First-principles data

HSE06 ΔSCF on r²SCAN geometries run on InGaZnO4 in P2/m, Ga on Zn's site next to Li on Zn's site, Ga and Zn ordered in rows, charge 0, atom: O with 2 Ga at 1.87 to 2.04 Å, 1 Zn at 1.96 Å and 1 Li at 1.97 Å, 2.0 Å from the defect (remark: such values missed their lab check) finished: ΔEB(O 1s) relative to the same site in the perfect lattice = -0.38 eV, O 1s core-level shift with respect to the site-averaged pristine bulk value = -0.31 eV
optB88-vdW//r²SCAN+rVV10 run on clean tungsten (110) surface, reaction HfCp(OMe)3 → Hf(C5H5)(OMe)2* + OMe* (HfCp(OMe)3 = (cyclopentadienyl)trimethoxohafnium) at a full inhibitor layer of (dimethylamino)trimethylsilane (bound by SiMe3(NMe2) → SiC5H14N* + ½ H2; 2.0 per nm²), 1.48 nm² of surface per supercell (remark: not checked against measurements; from a constrained structure, not a true saddle; its electronic state is in doubt; the inhibitors move aside, over an unknown barrier) finished: ETS − E(separated reactants) = 1.14 eV, ETS − EIS, with the adsorbed state as initial state (IS) = 2.05 eV, ΔETS = ETS(with inhibitor) − ETS(without inhibitor), best site on each surface = 3.95 eV
r²SCAN+rVV10 run on Ir(111) with 1.0 F per nm² on its terrace, etch step *IrF + *F → IrF2(g) (the Ir is an adatom, and takes F from the terrace), 1.02 nm² cell (remark: a structure isn't fully relaxed) finished: Ir-F separation at the saddle point (bond formed in the reaction) = 2.01 angstrom, interatomic Ir-F distance in the activated complex (bond cleaved by the reaction) = 2.83 angstrom, lower bound on the imaginary frequency of the first-order saddle point = 92 cm^-1
r²SCAN+rVV10 run on clean copper (111) surface, 1-hexene adsorbed, 0.88 nm² of surface per supercell finished: adsorption energy for molecular (undissociated) adsorption, negative if favourable = -0.95 eV
r²SCAN+rVV10 run on ZnMe2 adsorbed on bare β-Ga2O3(010), coverage 0.73 per nm², intact (remark: not checked against measurements; the surface is metastable, as it has a lower form; at best metastable, as a reacted form is lower in r2SCAN+rVV10) finished: adsorption energy E_ads (negative = exothermic) = -2.23 eV
r2SCAN run on cuprite cuprous oxide, Cu vacancy, charge-state-specific ground-state geometry (remark: not checked against measurements) finished: Ω_rel for q = -1 with EF at the valence-band maximum = -10.7 Å3, relaxation volume ΔV_rel of the -1 charge state, Fermi energy at the conduction band edge = -13.6 Å3, ∂E^f/∂ε_biax, (001) plane, tensile ε > 0, q = -1, EF = VBM = 21 meV/%, minimum ∂E_form/∂ε over orientations, uniaxial tension along [110] with lateral relaxation, charge state -1, Fermi level at Ev = 4 meV/%, max ∂E_form/∂ε for [110] uniaxial stress, tension positive, maximum taken over orientations, charge state q = -1, εF = VBM = 5 meV/%
rev-vdW-DF2 run on cyclo-CH2CH2CH2CHCH adsorption structure on Ti5Si3(0001) with Si/Ti surface termination (remark: this method missed its lab check; the program warned about an electronic state) finished: E_ads (negative if bound) = -1.99 eV, formation energy with CH4(g) and H2(g) as reference states = 2.82 eV
r2SCAN run on F on O's site in amorphous In-Ga-Zn oxide (In:Ga:Zn = 1:3:2), charge +1, as a fluoride ion, with F bonded to Ga at 1.81 Å, Zn at 2.10 Å, Zn at 2.37 Å (remark: a learned potential made the glass) finished: harmonic wavenumber of the highest localised defect vibration (host immobilised) = 557 cm^-1, net atomic charge of that F from Bader analysis = -0.79 e
r2SCAN run on rhombohedral yttrium oxyfluoride, S substitutional on O finished: shortest S–O separation, defect charge +6 = 1.52 angstrom, displacement of S from the lattice site in charge state +6 = 1.12 angstrom, shortest S–O separation, defect charge +4 = 1.60 angstrom, displacement of S from the lattice site in charge state +4 = 0.64 angstrom, shortest S–O separation, defect charge +2 = 1.69 angstrom, displacement of S from the lattice site in charge state +2 = 0.21 angstrom
LDA on r²SCAN+rVV10 geometries run on Ta in place of Hf paired with N in place of O at the 180° domain wall on (010) in polar orthorhombic (Pca21) Hf0.5Zr0.5O2, with the tetragonal pattern kept and the polar layers in register, cations ordered in planes that alternate along c, charge 0, defect at (0, 0, 0) and (0.25, -0.25, 0.25) of the non-polar parent's cell, 3-fold O site, one defect per 53 Å² of wall (remark: not checked against measurements; the wall slides freely from some places) finished: defect–wall interaction energy, with attraction counted as positive = 0.150 eV
harmonic transition-state theory on optB88-vdW//rev-vdW-DF2 run on reaction Ti(CH3CH(CH2)CH3)Cl3* → Ti(CH3C(CH2)CH3)Cl3* + H* on Al-terminated γ-TiAl(110) (remark: the same calculation in rev-vdW-DF2 missed its lab check on barriers; further bonds break past the saddle) finished: 200 °C forward rate constant, log10(k/s⁻¹) = 6.4, 300 °C forward rate constant, log10(k/s⁻¹) = 7.6, 400 °C forward rate constant, log10(k/s⁻¹) = 8.4, log10 of the site-normalized backward rate constant in s⁻¹ at unit coverages, 300 °C = 8.4
rev-vdW-DF2 run on bare monoclinic HfO2 (-111) slab, band of the rock of CH3 bonded to Si (the highest in wavenumber of 3 such; 3 modes per cell) at the reacting site after the step SiMe3(NMe2) → SiMe3* + NMe2*, computational cell 1.3 nm² in area (remark: such values missed their lab check in r2SCAN+rVV10; the product may have lower forms) finished: harmonic freq. (intensity-weighted avg.) = 828 cm^-1
optB88-vdW//rev-vdW-DF2 run on Al(CH3)3* on Al-terminated Al3Ta(110) (remark: the same calculation in rev-vdW-DF2 missed its lab check on binding energies; some starts fell apart, so it may be short-lived) finished: harmonic free energy of adsorption at 10 Pa and 200 °C = 0.29 eV, harmonic free energy of adsorption at 10 Pa and 300 °C = 0.57 eV, harmonic free energy of adsorption at 10 Pa and 400 °C = 0.85 eV
RPBE run on CsCl-type ruthenium aluminide, W substitutional on Ru (remark: not checked against measurements) finished: one third of the trace of the isotropic elastic dipole tensor, Tr(P)/3 (positive if the defect expands the lattice) = 5.3 eV
r²SCAN+rVV10 run on bare TiN(100) slab, reaction MoF6 → MoF5* + F* at a full inhibitor layer of bis(dimethylamino)dimethylsilane (bound by SiMe2(NMe2)2 → SiC4H12N* + C2H6N*; 1.1 per nm²), 1.78 nm² of surface per supercell (remark: not checked against measurements; its electronic state is in doubt) finished: final-state energy with products adsorbed, relative to reactants at infinite separation = -6.92 eV
B3LYP-D4/C-PCM with no outer waters run on dication [Ru(NH3)5(H2O)]²⁺ in water, octahedrally coordinated, singlet spin state finished: O-H bond distance (most positive H) = 0.971 angstrom, E_ZPE = 576.5 kJ mol⁻¹, coordination number of ruthenium = 6
harmonic transition-state theory on optB88-vdW//rev-vdW-DF2 run on the reaction Al(CH3)2* → Al(CH3)* + CH3* on Mo(110) (remark: the same calculation in rev-vdW-DF2 missed its lab check on barriers; no saddle, as the path falls straight to the products) finished: 200 °C forward rate constant, log10(k/s⁻¹) = 12.1, 300 °C forward rate constant, log10(k/s⁻¹) = 12.1, 400 °C forward rate constant, log10(k/s⁻¹) = 12.1, log10 of the site-normalized backward rate constant in s⁻¹ at unit coverages, 300 °C = 6.6
ωB97M(2)//PBE0-D3(BJ) run on the gas-phase reaction Sn(triaz)2 → Sn(triaz) + triaz, triaz: 1,3-diisopropyltriazenido (remark: not checked against measurements) finished: BDE at 298 K = 301.8 kJ mol⁻¹
rev-vdW-DF2 with spin-orbit coupling run on stack of MoSe2, MoSe2 and WSe2 (bottom to top) in AbA CaC BcB stacking, atomic planes listed from the bottom, A/B/C for anions, layers strained to share one in-plane unit cell (remark: not checked against measurements) finished: share of the CBM partial charge density in layer 2 from the bottom = 54 %, share of the CBM partial charge density in layer 3 from the bottom = 22 %
RPBE + dilute-defect thermodynamics run on platinum dialuminide in Fm-3m, Al-on-Pt antisite defect (remark: not checked against measurements) finished: effective energy of formation of the defect at low temperature, stoichiometric crystal = 1.21 eV
rev-vdW-DF2 run on molybdenum hexafluoride in Pnma (remark: has imaginary modes) finished: V/N = 14.9 Å³ per atom [measured: volume = 14.84 Å³/atom (diffraction)]
r2SCAN run on beta-silicon nitride in P6_3/m, Os substitutional on Si, total spin moment of 0 μB in the 0 charge state and 1 μB in the -1 charge state (remark: such energies were too low in their lab check) finished: photon energy of vertical emission on electron capture at charge 0, if radiative = 1.32 eV, vertical optical transition energy for electron ionization at q = -1 = 2.89 eV, photon energy of vertical emission on hole capture at charge -1, if radiative = 2.10 eV, Franck-Condon photoionization energy for hole release from charge 0 = 3.66 eV
transition-state theory on HSE06-D3(BJ)//r²SCAN+rVV10 run on amorphous SiO2 with 4.1×10¹⁴ OH/cm², reaction O-H* + HfCp(NMe2)3 → O-Hf(C5H5)(NMe2)2* + HNMe2 (HfCp(NMe2)3 = (cyclopentadienyl)tris(dimethylamido)hafnium) at a full inhibitor layer of HCOOH (bound by HCOOH + OH* → CHO2* + H2O; 4.1 per nm²), less one molecule per cell,, 1.45 nm² periodic slab, gas held at 10 Pa (remark: not checked against measurements; from a constrained structure, not a true saddle; one patch of a glass that a learned potential made; other bonds change too; the slab has a lower form; with estimated vibrations) finished: log10 kr (reverse reaction, kr in s⁻¹) at 250 °C = 12.3, log10 of the reactive sticking probability at 250 °C = 0.0
r²SCAN+rVV10 run on antipolar o-HfO2 (Pbca) with 12.5% of cation sites occupied by In and 12.5% by Nb, no applied stress, one SQS realization with cell contents Hf24In4Nb4O64 (remark: not checked against measurements) finished: shortest edge length of the pseudo-cubic unit cell = 4.984 angstrom, pseudocubic lattice parameter bpc, with apc ≤ bpc ≤ cpc = 5.048 angstrom, largest pseudocubic lattice parameter = 5.213 angstrom
LDA run on polar orthorhombic (Pca21) ZrO2 with La on 6.25% of the cation sites and compensating vacancies on 1.56% of the O sites, with the dopants filling adjacent cation planes in turn, normal to the polar phase's c axis, stress-free, Zr30La2O63 cell, single domain, axis 1 the long one and 3 along the polarization as counted from fluorite (remark: not checked against measurements) finished: elastic stiffness constant C44 = 78 GPa, elastic stiffness constant C55 = 83 GPa, elastic stiffness constant C66 = 113 GPa
r2SCAN run on wurtzite gallium nitride in P6_3mc, Ga vacancy neighboring a Sn substitutional on Ga, in the q = -2 charge state (remark: such values missed their lab check) finished: initial-state N 1s BE shift vs. pristine bulk (one atom, 1.3 Å from defect center) = -1.60 eV, initial-state N 1s BE shift vs. pristine bulk (one atom, 2.2 Å from defect center) = -1.98 eV, N 1s ΔBE (initial state, defective minus perfect crystal, 2-atom average at 2.6 Å from the defect center) = -0.29 eV, N 1s ΔBE (initial state, defective minus perfect crystal, 2-atom average at 3.2 Å from the defect center) = -2.27 eV, initial-state N 1s BE shift vs. pristine bulk (one atom, 3.5 Å from defect center) = -0.38 eV
LAK run on alpha-molybdenum disilicide in I4/mmm, geometry optimized at the r²SCAN level finished: (ρ₀λ)_a, constant mean free path = 70.2 ×10⁻¹⁶ Ω m², resistivity–mean free path product for transport along c, constant-λ approximation = 59.2 ×10⁻¹⁶ Ω m², ρ·λ (constant-MFP model, with ρ taken as 3/Tr σ) = 66.1 ×10⁻¹⁶ Ω m²
HSE06 run on monoclinic ZrO2 in P21/c, N on O's site next to a vacancy of O, charge 0, spin 1/2, on the O site with 4 Zr at a mean 2.21 Å and the O site with 3 Zr at a mean 2.09 Å, about C1 symmetry, nucleus: Zr with 5 O at 2.06 to 2.29 Å and 1 N at 2.09 Å, 3.48 Å from the atom with the most spin (remark: hardly checked against measurements for such a metal; much of the isotropic part may be the PAW potential's error; the isotropic part is numerically unsure by about 3 MHz; the orbital term is left out, and may be large; the isotropic part lacks core polarization) finished: ⁹¹Zr Fermi contact term A_iso = -12.7 MHz
a collision-limit estimate on PBE0-D3(BJ) run on the gas-phase reaction Mn(Me-amd)2 → Mn(Me-amd) + Me-amd, Me-amd: N,N'-dimethylacetamidinato (remark: not checked against measurements) finished: upper limit of log10 k∞ (k∞ in s⁻¹) at 200 °C = -20.6, upper limit of log10 k∞ (k∞ in s⁻¹) at 300 °C = -13.6, upper limit of log10 k∞ (k∞ in s⁻¹) at 400 °C = -8.6
B2GP-PLYP-D3(BJ)//ωB97X-D3(BJ) run on gas-phase HfF⁺ production via e⁻ + HfF(NH3) → HfF⁺ + NH3 + 2e⁻ (remark: not checked against measurements) finished: thermochemical threshold Eth(0 K) = 8.11 eV
LAK on r²SCAN geometries run on gallium zinc oxide (amorphous, 5 Ga per 1 Zn), O atom (bonded to 2 Ga and 1 Zn; 3.09 Å from the defect) at an O vacancy holding one H (charge +1; as H on metal; the missing O was bonded to 3 Ga; nearest metals Ga at 2.0 Å, Ga at 2.4 Å, Ga at 2.5 Å, Ga at 3.1 Å and Zn at 3.5 Å) (remark: such values missed their lab check; a learned potential made the glass) finished: nuclear quadrupole coupling constant C_Q of ¹⁷O = 4.77 MHz
rev-vdW-DF2 run on the reaction CHCHCHC* → CHCHC* + CH* on Ru(0001) finished: carbon–carbon distance in the transition structure (bond being broken) = 1.91 angstrom, abs(ν_imag) at the TS, rigid slab = 450 cm^-1, Q_ads^TS (Bader, net) = -1.02 e, ZPE correction to the forward barrier = -0.05 eV